Computed values

With r2SCAN+U, we obtain for tetragonal Ba₄NiO₅ (space group P4/nmm) a bulk modulus K of 86 GPa. Calculations on Li2Nb4O11 (space group Cc) with HSE06 yield a calculated direct gap Eg^dir of 4.70 eV, a calculated fundamental gap including spin–orbit effects of 4.47 eV, a density of 4.53 g/cm³ and an energy above the convex hull of competing phases of 35 meV per atom. Calculations on the (010) face of orthorhombic Ba₂MoO₅ (space group Pna2₁) with r²SCAN yield an E_surf of 0.5 J/m². With r²SCAN, we obtain for cubic CeTh₇O₁₆ (space group Fm3̄m) (temperature: 300) a phonon thermal conductivity κph in the direction where it is highest, from the Boltzmann equation with r2SCAN at 300 K of 10.40 W/(m·K), a lattice contribution to the thermal conductivity at 300 K (directional average, single isotope per element, r2SCAN + BTE) of 10.41 W/(m·K), a 4ph scattering rate Γ_4ph normalised by the total rate for heat-carrying modes at 300 K (BTE with r2SCAN force constants) of 3.5 %, a cutoff MFP giving half of the total lattice thermal conductivity at 300 K by the BTE with the r2SCAN meta-GGA of 37.0 nm, a κ_lat along the a axis at 300 K from the phonon Boltzmann equation in r2SCAN of 10.40 W/(m·K) and a κ_lat,b (300 K, BTE, r2SCAN) of 10.40 W/(m·K). With r²SCAN, we obtain for monoclinic YVH₆ (space group C2/m) a largest atom-resolved magnetic moment of 1.39 μ_B, a saturation magnetisation μ_0M_s of 0.00 T, a spin polarization ratio at the Fermi energy (absolute value) of 0.00 % and an energy advantage of parallel spin alignment over the best alternative arrangement of -43 meV per magnetic atom. Calculations on monoclinic K₂AgAuS₂ (space group P2₁/c) with r2SCANh yield a calculated band gap of 3.0 eV. With r²SCAN, we obtain for the (102) face of tetragonal Os₂TiAl (space group P4/mmm) an E_surf of 2.9 J/m². Calculations on monoclinic Cs₂TlP₇ (space group Cc) with r2SCAN+rVV10 yield a density of 3.69 g/cm³, an energy above the convex hull of competing phases of 16 meV per atom and a cohesive energy (E_coh) of 3.24 eV atom⁻¹. Calculations on the (0001) surface of CsAuZn (space group R-3m) with r²SCAN yield an E_surf of 0.2 J/m². With HSE06, we obtain for CaGa2O4 (space group Pna21) a calculated band gap of 4.9 eV. Calculations on orthorhombic strontium metaborate (space group Pbca) with r²SCAN yield a density of 3.35 g/cm³ and a cohesive energy (E_coh) of 6.56 eV atom⁻¹. Calculations on tetragonal MgCdS₂ (space group P4̄m2) with HSE06 yield a calculated direct gap Eg^dir of 3.15 eV. With r²SCAN, we obtain for orthorhombic Hf₃TlN (space group Cmcm) an E_form of -0.8 eV atom⁻¹. Calculations on theta-alumina with GW (G0W0 from r2SCAN) yield a calculated band gap of 8.1 eV. Measurements on Al2O3 (C2/m) find a band gap of 7.4 eV (θ). With r²SCAN, we obtain for G-lanthanum disilicate (temperature: 300) a r2SCAN BTE lattice thermal conductivity along c at 300 K of 1.61 W/(m·K). With r2SCAN+rVV10, we obtain for rhombohedral LuInS₂ (space group R3̄m) a shear modulus of elasticity of 29 GPa and an elastic modulus (E) of 74 GPa. With r²SCAN, we obtain for orthorhombic MgCoRhS₄ (space group Imma) a magnetization M of 0.0 μ_B/atom. Calculations on rhombohedral barium hexafluorosilicate (space group R3̄) with r²SCAN yield a calculated band gap of 8.9 eV. With r²SCAN, we obtain for tetragonal CsSrLaNi₆P₆ (space group P4/nmm) an atomic volume of 18 A^3/atom. With DD-r2SCANH with spin-orbit coupling, we obtain for Li3LuAt6 (space group C2/m) a DD-r²SCANH Eg(min. direct) − Eg(fundamental) of 0.00 eV. With r²SCAN, we obtain for trigonal Y₇In₂CN₄ (space group P3̄m1) an E_form of -1.3 eV atom⁻¹. Calculations on trigonal BaNbO₂N (space group P3₁) (start: r²SCAN) with G0W0 from r2SCAN yield a minimum over k of Ec(k) − Ev(k) in r2SCAN-based G0W0 of 3.31 eV and a difference between the direct and fundamental band gaps (G0W0 from r2SCAN) of 0.21 eV. With r²SCAN, we obtain for the (110) surface of rutile TiO2 (space group P42/mnm) a valence band maximum below the vacuum level of 7.6 eV. When it is measured, the ionisation energy is 8.2 eV ((110) face). With r²SCAN, we obtain for tetragonal MgIn₂SiP₄ (space group I4̄2m) a shear modulus of elasticity of 36 GPa and an elastic modulus (E) of 94 GPa. With HSEsol, we obtain for orthorhombic phosphorus trifluoride (space group Pnma) a calculated direct gap Eg^dir of 7.36 eV, a density of 1.52 g/cm³ and an energy above the convex hull of competing phases of 36 meV per atom. Calculations on tetragonal VMoH₄ (space group P4/mmm) with r²SCAN yield a magnetization M of 0.0 μ_B/atom. With r2SCAN+U, we obtain for monoclinic RbTl₃Cu₄O₄ (space group Cm) a bulk modulus K of 27 GPa. Calculations on NaCaTi2W2FeCo3As6 (space group Pm) (temperature: 300) with r²SCAN yield a phonon thermal conductivity κph in the direction where it is highest, from the Boltzmann equation with r2SCAN at 300 K of 11.35 W/(m·K), a lattice contribution to the thermal conductivity at 300 K (directional average, single isotope per element, r2SCAN + BTE) of 8.13 W/(m·K), a 4ph scattering rate Γ_4ph normalised by the total rate for heat-carrying modes at 300 K (BTE with r2SCAN force constants) of 3.7 %, a cutoff MFP giving half of the total lattice thermal conductivity at 300 K by the BTE with the r2SCAN meta-GGA of 38.5 nm, a κ_lat along the a axis at 300 K from the phonon Boltzmann equation in r2SCAN of 10.44 W/(m·K) and a κ_lat,b (300 K, BTE, r2SCAN) of 11.35 W/(m·K). With r2SCAN+rVV10, we obtain for cubic Ba₈O₇ (space group Fm3̄m) a shear modulus of elasticity of 33 GPa and an elastic modulus (E) of 86 GPa. With the Boltzmann equation for a metal (r2SCAN, scaled by Ziman's formula, with PBEsol's spin-orbit correction), we obtain for rhombohedral Cr₃Re₂C₄ (space group R3m) (spin-orbit: if heavy) a r2SCAN Ziman electron-phonon resistivity at 77 K, SOC-corrected where applicable of 1.84 μΩ·cm. With r2SCAN+rVV10, we obtain for tetragonal SrCuAsF (space group P4/nmm) an absolute reflectance anisotropy between polarizations at 1064 nm of 71 points. With r2SCAN+rVV10, we obtain for the (101̄2) face of trigonal Sb₂PTe₃I₃ (space group P31m) an E_surf of 0.3 J/m².